- Al2Zr2TeSe (space group P4mm), (110) biaxial strain, ε = -1%: DFT (r2SCAN) electronic density of states near the Fermi level (within about 0.2 eV) 0.649 states/eV per atom, strain energy per atom 0.717 meV atom⁻¹, mean in-plane stress (negative in compression) 0.077 GPa
- In4PAsSb2 (space group I-42m): DFT (r2SCAN) crystal density 5.422 g/cm^3, average nearest-neighbour interatomic distance 2.682 Å, lattice parameter a 6.287 Å, c-axis lattice parameter 25.06 Å
- Cd2Sn2AsSb3 (space group C2): DFT-PBEsol V/N 32.6 Å³ per atom
- CaMgV2O7 (space group C2): DFT (r2SCAN) conduction-band effective mass 2.73 m_e
- C10H24Cu2N4O8 (space group P-1): r2SCAN+D3(BJ) (remark: not the ground state) lattice parameter a 6.085 Å, lattice parameter b 8.180 Å, crystal density 1.899 g/cm^3, average nearest-neighbour interatomic distance 1.182 Å, shortest H nearest-neighbour distance 1.085 Å, longest center-to-vertex distance in the H coordination polyhedron 1.098 Å
- SrTiNiAs2 (space group C2): MACE-MPA-0 (machine-learned potential) Hill shear modulus 19.04 GPa, Young's modulus E in the Hill approximation 51.22 GPa, ω_max(Γ) of the simulation cell 285.0 1/cm, total energy with respect to the I-4m2-ordered phase 87.41 meV atom⁻¹, Poisson's ratio ν_H in the Hill approximation 0.345, v_L (polycrystal) 3.803 km/s
- In3O (space group P6_322): MS0 ΔE_f -0.36 eV per atom
- zinc-blende HgSe (space group F-43m), +3% shear strain between [001] and [110]: WC strain energy per atom 1.597 meV atom⁻¹, shear stress component 0.604 GPa
- Cu3Au-type TiIr3, under 4 GPa: AM05 calculated band gap E_g 0.00 eV
- FeNb2S6 (space group Cm), uniaxial [010] strain of -0.8%: vdW-DF-C09 calculated band gap E_g 1.15 eV
- Au2InSn (space group R-3m): DFT-PBEsol crystal density 11.73 g/cm^3, average nearest-neighbour interatomic distance 2.821 Å, lattice parameter a 4.166 Å, c-axis lattice parameter 17.73 Å, d_min(Au–any atom) 2.819 Å
- Ti4NiAg (space group P4/mmm): HSEsol lowest q = 0 optical phonon frequency ν_opt (minus sign if imaginary) 100.1 1/cm
- Pd3Cd4 (space group Immm): MACE-MPA-0 (machine-learned potential) (remark: without LO-TO splitting) ω_max(Γ) 154 1/cm
- CO2 (space group Pnma), under 3 GPa: rev-vdW-DF2 V/N 12.0 Å³ per atom [measured: CO2 (Pa-3) at ambient pressure: volume = 14.82 Å³/atom (150 K, diffraction)]
- Ca4RhAl3 (space group Pmm2): SevenNet-l3i5 (machine-learned potential) lowest q = 0 optical phonon frequency ν_opt (minus sign if imaginary) 49.58 1/cm
- Li5PSe (space group P4/mmm): r2SCAN0 calculated direct band gap 3.772 eV
- H2TaNbO6 (space group R3): DFT-PBEsol V/N 8.9 Å³ per atom
- TiVPtS6 (space group Cm): r2SCAN+D3(BJ) V/N 18.6 Å³ per atom
- P3Cl14Br (space group I4/m), uniaxial [110] strain of -3%: DFT (r2SCAN) conduction-band effective mass 0.86 m_e
- U2N2Te (space group I4/mmm), +1.8% shear, axes [100] and [001]: hybrid DFT (HSE06) largest atomic spin magnetic moment 1.536 Bohr magnetons
- Pb3SeTe2 (space group I4/mmm): DFT (r2SCAN) lowest q = 0 optical phonon frequency ν_opt (minus sign if imaginary) -48.76 1/cm
- CaFeOTe (space group P21/m), +2% biaxial strain in the (001) plane: B3PW91 largest atomic spin magnetic moment 3.497 Bohr magnetons
- Rb2CuBrCl2I (space group Amm2): DFT (r2SCAN) (remark: not the ground state; doubtful: two programs disagree under PBEsol) magnetization M 0.14 μ_B/atom
- GaAl4N5 (space group I4/m), uniaxial [100] strain of -3%: DD-r2SCANH calculated direct band gap 6.085 eV
- La2Te3 (space group Fddd): MGGAC conduction-band effective mass 0.46 m_e
- Sr2LaTaO6 (space group C2/m), (001) biaxial strain, ε = -3%: hybrid DFT (HSE06) lattice parameter a 9.894 Å, lattice parameter b 5.797 Å, c-axis lattice parameter 6.053 Å, crystal density 6.685 g/cm^3, average nearest-neighbour interatomic distance 2.128 Å, shortest La nearest-neighbour distance 2.355 Å
- HfSeI2 (space group R3m): DFT-PBEsol (remark: doubtful: it relaxed to a cell whose proportions differ from the given one's by over 8%; without LO-TO splitting) ω_max(Γ) 289 1/cm
- K4CdAs2 (space group R-3m): evGW@r2SCAN calculated band gap E_g 1.90 eV
- InAl2B2As5 (space group P1), P1 ordered phase, 63% dissimilar pairs: DFT-PBEsol conduction-band effective mass 0.37 m_e
- BaPbNCl (space group Pmm2): rVV10 (remark: without LO-TO splitting) ω_max(Γ) 325 1/cm
- C40 CrSi2 (space group P6222), +1% uniaxial strain along [11-20]: hybrid DFT (HSE06) c-axis lattice parameter 6.262 Å, crystal density 5.210 g/cm^3, average nearest-neighbour interatomic distance 2.435 Å, shortest Si nearest-neighbour distance 2.431 Å, longest center-to-vertex distance in the Si coordination polyhedron 2.535 Å, average transverse strain -0.157 % [measured: unstrained CrSi2 (C40, P6222): density = 4910 kg/m³; unstrained CrSi2 (hexagonal C40, P6222): a = 4.428, c = 6.369 Å]
- ScAgHfSe4 (space group Imma): SCAN+rVV10 (remark: doubtful: it includes the strain energy of another functional's geometry) ΔE_f -1.34 eV per atom